Task: estimate the MACE-MPA-0+D3(BJ) (machine-learned potential) result for a 2D sheet of SnPtS₄ (P2/m, No. 10) (1L).
Answer: formation energy from the elements -0.38 eV atom⁻¹

Task: estimate the DFT (LDA) result for altaite (PbTe).
Answer: atomic volume 32.1 Å3/atom
Experiment gives it a volume of 33.73 Å³/atom (diffraction).

Q: What does rev-vdW-DF2 give for a (10-10) slab of wurtzite ZnSe (13.8 Å thick film)?
A: The ionisation energy is 5.78 eV.
Measurements on ZnSe (phase not stated) find an ionisation energy of 6.82 eV (photothreshold).

Q: What does DFT-PBEsol give for Ba₂Mg (I4/mcm, No. 140)?
A: The formation energy from the elements is 0.02 eV atom⁻¹.

Task: estimate the DFT-PBE result for a neutral V vacancy in VTaSe4 (P-6m2) (24-atom cell).
Answer: density of states N(E) averaged over approximately EF ± 0.4 eV 0.672 states/eV per atom

Q: What does DFT (LDA) give for Bi_{W} (site 2 of 2) in TaNbW₂S₈ (P1, No. 1) (site fraction 1/4)?
A: The density of states N(E) averaged over approximately EF ± 0.4 eV is 0.372 states/eV per atom.

Task: estimate the DFT (LDA) result for the (100) surface of ε-Cu3Sn (Pmmn) (8.5 Å film).
Answer: E_vac − EF 4.88 eV

Task: estimate the DFT-PBEsol result for V_{Cs}× in Cs₂CdPbF₆ (Fm-3m, No. 225) (40-atom simulation cell) (remark: doubtful).
Answer: total magnetic moment per cell 0.209 μ_B and maximum spin magnetic moment on a single atom 0.012 μ_B

Q: What does DFT-PBEsol give for Li_{Ti}× in Li₅TiP₃ (P-1, No. 2) (36-atom simulation cell, with respect to the elemental phases)?
A: The energy of formation is 3.45 eV.

Q: What does DFT-PBEsol give for a (100) slab of Li₃Cl₂I (I4/mmm, No. 139) (5.8 Å thick film) (remark: doubtful: the cell's symmetry or starting geometry may have kept it from a lower structure)?
A: The ionisation energy is 4.70 eV.

Task: estimate the DFT-r2SCAN result for a 2D sheet of 2H-WTe₂ (4-layer-thick film).
Answer: calculated electronic band gap 0.99 eV
In the lab, WTe2 (6-layer polytype, Pmn21) shows a band gap of 0.03 eV (film, doped, 2 layers, 10 K, ARPES).

Q: What does DFT-PBEsol give for a 2D sheet of alpha-GeSe (4-layer-thick film)?
A: The ionisation energy is 4.57 eV.
In experiments on GeSe (orthorhombic layered, Pnma), the ionisation energy is 5.48 eV (XPS).